When Mg4ZrSiO8 [C2/m] is calculated with rigid-ion Morse (force field), the K_0 is 145 GPa.
When LuFe3B4O12 [R32] is calculated with PBE+U, the volume per atom is 10.1 Å³ per atom.
When Ga5AlAs6 [P3m1] (+1.2% biaxial strain in the (0001) plane) is calculated with PBEsol, the m_e* is 0.03 m_e.
When CaMnSi [P4/nmm] is calculated with r²SCAN, the DOS near E_F (about ±0.2 eV) is 0.669 states/eV per atom, the near-E_F spin polarization is -46.23 % and the largest local magnetic moment (spin contribution) is 2.490 Bohr magnetons. As measured, it has an ordered moment of 3.27 μB (powder, for Mn, neutron diffraction).
When MgZnO2 [P-4m2] ((001) biaxial strain, ε = -1.5%) is calculated with rigid-ion Morse (force field), the volume per atom is 11.8 Å³ per atom.
When Y2In3N5 [Immm] is calculated with r²SCAN (remark: doubtful), the m_h* (harmonic average over directions) is 0.499 m_e.
When SnZr2O6 [C2] is calculated with PBEsol (remark: doubtful), the m_h* (harmonic average over directions) is 4.902 m_e.
We ran PBEsol on BaSrTi2O6 (BST50) [Pm] ((100) biaxial strain, ε = -0.8%) and found that its E_strain is 1.109 meV/atom and its mean in-plane stress σ_∥ (positive = tensile) is -1.544 GPa.
When Ca2Hg2CS [P-6] is calculated with PBE, the theoretical density is 6.782 g/cm^3, the mean nearest-neighbour distance is 2.791 angstrom, the unit cell dimension a is 7.531 angstrom, the unit-cell parameter c is 7.858 angstrom and the mean distance between the sulfur site and the 9 closest atoms is 3.027 angstrom.
When anatase TiO2 [I41/amd] (+3% biaxial strain in the (001) plane, other dimensions held) is calculated with GFN1-xTB (tight binding), the lowest zone-center optical phonon frequency (negative if imaginary) is -166.7 cm-1.
We ran LDA on HgInGaTe4 [I-4] (+2.25% (001) biaxial strain, out-of-plane dimension fixed) and found that its m_h* (harmonic average over directions) is 0.140 m_e.
We ran PET-OMAD-S (machine-learned potential) on Lu2Ni12P7 [P-6] ((0001) biaxial strain, ε = +4.5%) and found that its volume per atom is 12.3 Å³ per atom.